Simulation summary

Ga₂TeSe (P6₃mc, #186)
functional: LDA
hole eff. mass (directional harmonic avg.): 0.129 m_0

RhTlS₂ (R3m, #160)
functional: PBEsol
bulk modulus K: 70 GPa

SrBiFeNbO6 (R3)
functional: PET-OMat-S (machine-learned potential)
remark: doubtful: the cell is unstable against strain in DFT
elastic constant C44: 38.96 GPa
Poisson's ratio (Hill): 0.308
speed of sound (longitudinal, polycrystalline): 4.524 km/s
isotropic aggregate VS: 2.384 km/s
ΘD (elastic): 329.9 K

Sn₂Cd₂PSb₃ (C2, #5)
functional: MACE-MPA-0+D3(BJ) (machine-learned potential)
Voigt–Reuss–Hill shear modulus: 10.32 GPa
VRH Young's modulus: 28.65 GPa
Poisson's ratio (Hill): 0.389
speed of sound (longitudinal, polycrystalline): 3.176 km/s
isotropic aggregate VS: 1.355 km/s
ΘD (elastic): 144.1 K

Cd₃Pb₂SeTe₄ (I4mm, #107), at 4.5 GPa
functional: r2SCAN
V/N: 28 Å³/atom

C₂₂H₁₄N₂O₂S (C2/c, #15)
functional: r2SCAN+D3(BJ)
lattice constant a: 19.05 Å
cell length b: 10.90 Å
unit-cell parameter c: 8.418 Å
D_calc: 1.463 g/cc
average distance from each atom to its closest neighbor: 1.175 Å
β (conventional cell): 105.8 °
experiment: a = 19.249, b = 11.102, c = 8.547 Å (single crystal, 293.1 K, single-crystal X-ray diffraction, on the paper's own axes)

Al₃Mn₄Ta (P4/mmm, #123)
functional: rSCAN
magnetic moment: 1.2 μ_B/atom

V₂MgO₅ (Cmcm, #63), +2.4% uniaxial strain along [001]
functional: PET-OMat-S (machine-learned potential)
V/N: 13 Å³/atom

Al₄NAs₂Sb (R3m, #160)
functional: r2SCAN
D_calc: 3.889 g/cc
average distance from each atom to its closest neighbor: 2.278 Å
lattice constant a: 3.881 Å
unit-cell parameter c: 38.65 Å
d_avg (Al site to first-shell neighbours): 2.395 Å

Gd2Pt5Si2 (P4/mmm)
functional: optB86b-vdW+U
average DOS within approximately ±0.2 eV of the Fermi level: 0.389 states/eV per atom
spin polarization ratio near the Fermi energy: -2.61 %
largest atomic spin magnetic moment: 6.895 Bohr magnetons

Sr2GeF8 (C2/m)
functional: r2SCAN
conduction-band effective mass: 0.69 m_0

AlGaIn₅P₇ (R3m, #160)
functional: r2SCAN
enthalpy of formation: -0.4 eV per atom

MnRu₂ (P3̄m1, #164)
functional: TM
remark: not the ground state
enthalpy of formation: 0.2 eV per atom

Ru3Ni (Pmm2)
functional: MACE-MPA-0 (machine-learned potential)
enthalpy of formation: 0.1 eV per atom

Al₃RhMg₂ (R3̄m, #166), at 5 GPa
functional: HSE03
average DOS within approximately ±0.2 eV of the Fermi level: 0.277 states/eV per atom

Ti₄Se₃S (C2, #5)
functional: GFN1-xTB (tight binding)
V/N: 18 Å³/atom

SrZrTeO6 (P312)
functional: RPA@r2SCAN
enthalpy of formation: -2.5 eV per atom

BaRhO3 (P63/mmc)
functional: PBEsol+DMFT
largest paramagnetic-state d-shell local moment at long times: 0.227 Bohr magnetons
largest instantaneous d-shell magnetic moment: 1.360 Bohr magnetons
quasiparticle mass renormalisation: 1.181

Cd₅HgS₄Te₂ (P3m1, #156)
functional: PBEsol
min. optical phonon freq. at Γ (imag. as negative): 14.74 cm-1

Ga₃AlAg₄Se₈ (C2, #5), on the lattice of Ag4AlGa3S8
functional: HSE06
remark: doubtful: the cells may differ in a second way, such as a distortion that only some of them made, so their differences needn't come from the stated change
computed energy band gap: 2.1 eV

Sn₃Ge₇C₆ (R3m, #160)
functional: r2SCAN
enthalpy of formation: 0.6 eV per atom

GaCo₈ (I4/mmm, #139)
functional: GAM
average DOS within approximately ±0.2 eV of the Fermi level: 1.040 states/eV per atom
spin polarization ratio near the Fermi energy: -74.26 %
largest atomic spin magnetic moment: 1.772 Bohr magnetons

ditantalum boride (I4/mcm, #140)
functional: HSE06
V/N: 14 Å³/atom
experiment: volume 13.56 Å³/atom (diffraction)

Sr₄As₂ClBr (P1̄, #2), P-1 order
functional: MACE-MPA-0 (machine-learned potential)
isotropic aggregate VS: 2.039 km/s
ΘD (elastic): 210.4 K

MoMg₂S₅ (Cmcm, #63), at 15 GPa
functional: PET-MAD-S 1.6 (machine-learned potential)
V/N: 17 Å³/atom

Co₃CrV₄ (P4/mmm, #123), +1% biaxial strain in the (001) plane
functional: PBEsol+DMFT
largest paramagnetic-state d-shell local moment at long times: 0.776 Bohr magnetons
largest instantaneous d-shell magnetic moment: 1.959 Bohr magnetons
quasiparticle mass renormalisation: 1.893

NiIrCo₂ (P4/mmm, #123)
functional: PBEsol+SOC
magnetic moment: 1.0 μ_B/atom

Ag₃Mn (P4/mmm, #123), +1.2% shear strain between [110] and [001]
functional: PBEsol+DMFT
computed energy band gap: 0.0 eV

NaAlSiTe4 (I-4)
functional: HSE06
computed energy band gap: 2.5 eV

Co₃RuGe₃Si (R3, #146)
functional: r2SCAN
remark: doubtful: it includes the strain energy of another functional's geometry
enthalpy of formation: -0.2 eV per atom

Ti₄MgCaO₁₀ (Amm2, #38), +1% uniaxial strain along [001], other dimensions held
functional: BLYP
computed Eg^dir: 2.924 eV

ZrMgLiNaSe₄ (P2/m, #10), -1% uniaxial strain along [100]
functional: HSE06
computed energy band gap: 1.3 eV